Crystal; Symmetry; System; Functional; Remark; Result; experiment
rhombohedral ordered InP₀.₂As₀.₆Sb₀.₂; R3m, No. 160; -; PET-MAD-S 1.6 (machine-learned potential); -; "elastic modulus C44 21.61 GPa; Voigt-Reuss-Hill Poisson ratio ν_VRH 0.306; Vickers hardness HV from an empirical formula 3.658 GPa; longitudinal sound velocity vl (polycrystalline) 3.989 km/s; aggregate shear-wave velocity VS 2.111 km/s; Debye temperature (elastic) 228.5 K"; -
orthorhombic lanthanum metaphosphate (LaP₃O₉); C222₁, No. 20; substitutional N impurity at the O site (site 4 of 5), substituted fraction x = 1/18; DFT-PBEsol; -; substitutional energy 5.26 eV; -
Cr3Si-type Nb₃Si; -; -; DFT (r2SCAN); -; average volume per atom 16.8 Å³/atom; Nb3Si (Pm-3m): volume = 18.79 Å³/atom (diffraction)
tetragonal NbO₄Ti; I-4m2, No. 119; (100) surface plane, 5.9 Å thin film; DFT-PBE; -; vacuum work function 3.69 eV; -
Ge2SbGaTe5; P3m1; neutral Te vacancy (next to 3 Ga and 3 Ge), 36-atom cell, from the pure elements; PET-OMat-S (machine-learned potential); doubtful: it includes the strain energy of another functional's geometry; energy of formation 1.10 eV; -
rock-salt indium nitride; -; substitutional Pb impurity at the In site, substituted fraction x = 1/16; DFT-PBE; -; average DOS within approximately ±0.4 eV of the Fermi level 0.067 states/eV per atom; -
triclinic ordered Hf₀.₂₅Ti₀.₂₅Zr₀.₅O₂; P1, No. 1; -; DFT-PBE; -; average volume per atom 11.6 Å³/atom; -
trigonal CdHg₃Te₆Zn₂; P3m1, No. 156; -; DFT-PBEsol; -; theoretical gap between the highest occupied and lowest unoccupied levels 0.000 eV; -
tetragonal silver iodide; -; sheet, 3 ML; PBE+D3(BJ); -; E_vac − E_CBM 3.98 eV; -
Ga3AlIn2Sb6; Cm; -; rev-vdW-DF2; doubtful: the cells may differ in a second way, such as a distortion that only some of them made, so their differences needn't come from the stated change; average DOS within approximately ±0.4 eV of the Fermi level 0.419 states/eV per atom; -
PtCrSb2; -; (10-10) film, about 7 Å thick, with P for the outermost Sb; DFT-PBEsol; -; "average nearest-neighbor distance 2.550 angstrom; height difference Δz between the highest and lowest atoms 4.776 angstrom; substituent–host NN distance in the slab 2.505 angstrom"; -
fcc calcium; -; (110) surface plane, 17.4 Å thin film; DFT-PBEsol; -; average DOS within approximately ±0.2 eV of the Fermi level 1.368 states/eV per atom; -
V4Co4SnSi3; P-43m; -; PET-OMat-S (machine-learned potential); -; K0 174 GPa; -
trigonal tungsten sulfoselenide (WSeS); P3m1, No. 156; substitutional Bi impurity at the Se site (site 3 of 3), doped with 16.7% bismuth; PBE+D3(BJ); doubtful; "total spin moment per cell 0.225 μB; maximum local spin moment 0.085 μB"; -
tetragonal ordered Sn₀.₂₅Si₀.₂₅Ge₀.₅; I-42d, No. 122; (110) surface plane, 10.3 Å film with H-terminated surfaces; HSE06@PBE; -; theoretical band gap 1.51 eV; -
rhombohedral GeIn₂Te₄; R3m, No. 160; sheet, 1L; r2SCAN+rVV10; -; "average nearest-neighbor distance 2.888 angstrom; height difference Δz between the highest and lowest atoms 10.59 angstrom; lattice constant a 4.193 angstrom"; -
trigonal HfS₆Zr₂; P-3m1, No. 164; neutral interstitial O, relative to the pure elements, supercell of 36 atoms; DFT-PBEsol; doubtful: it includes the strain energy of another functional's geometry; energy of formation -1.24 eV; -
monoclinic HfS₂Se₂Sn; P2/m, No. 10; sheet, 2 ML; r2SCAN+D3(BJ); -; E_vac − E_CBM 6.24 eV; -
tetragonal N₂ScY; P4/mmm, No. 123; -; hybrid DFT (HSE06); -; theoretical smallest direct gap 0.956 eV; -
trigonal C₃Si₂Sn; P3m1, No. 156; substitutional B impurity at the C site (next to 1 Si and 3 Sn), substituted fraction x = 1/12; DFT (LDA); -; theoretical gap between the highest occupied and lowest unoccupied levels 0.000 eV; -
orthorhombic IrSi₂Ti; Pmc2₁, No. 26; (010) surface plane, 9.3 Å thin film; DFT-PBE; -; E_surf 1.54 J m-2; -
monoclinic Al₅As₃GaSb₃; Pm, No. 6; -; DFT-PBEsol; -; "density ρ 4.239 g/cm^3; average nearest-neighbor distance 2.529 angstrom; lattice constant a 7.250 angstrom; cell parameter along the b axis 4.189 angstrom; length of lattice vector c 10.25 angstrom; lattice angle β of the conventional cell 90.02 °"; -
orthorhombic Cd₂MnS₃; Imm2, No. 44; -; DFT-PBE; doubtful: it includes the strain energy of another functional's geometry; formation energy per atom -0.70 eV per atom; -
rhombohedral Al₂AsBi; R3m, No. 160; (11-20) surface plane, 8.5 Å thin film; hybrid DFT (HSE06); -; theoretical smallest direct gap 1.626 eV; -
HfTi2N3; P-3m1; (10-10) surface, 5.3 Å film; AM05; -; average DOS within approximately ±0.2 eV of the Fermi level 0.510 states/eV per atom; -
chalcopyrite lithium gallium selenide; -; (110) surface plane, 6.2 Å thin film; vdW-DF2; doubtful: it includes the strain energy of another functional's geometry; E_surf 0.47 J m-2; -
monoclinic ordered In₀.₆Al₀.₄N; Cm, No. 8; -; PET-OMAD-S (machine-learned potential); -; average volume per atom 13.3 Å³/atom; -
cubic palladium silicide (Pd₂Si); Fm-3m, No. 225; substitutional Au impurity at the Pd site, substituted fraction x = 1/16; DFT (r2SCAN); -; substitutional energy 1.17 eV; -
tetragonal ordered In₀.₂₅Ga₀.₂₅Al₀.₅N; I-4, No. 82; neutral In monovacancy, 32-atom host supercell; DFT-PBE; -; "total spin moment per cell 0.999 μB; maximum local spin moment 0.162 μB"; -
body-centered tetragonal indium; -; (001) surface plane, 18.3 Å thin film; DFT-PBEsol; doubtful: it includes the strain energy of another functional's geometry; E_surf 0.58 J m-2; In (I4/mmm): mean surface energy = 0.63 J/m² (generally measured just below the melting point)
Ga3As2Sb; P3m1; S substituting for Sb, 1 in 4; DFT-PBEsol; doubtful; substitutional energy -0.54 eV; -
orthorhombic AlBGaP₃; Imm2, No. 44; -; PBE+D3; doubtful: it includes the strain energy of another functional's geometry; formation energy per atom -0.30 eV per atom; -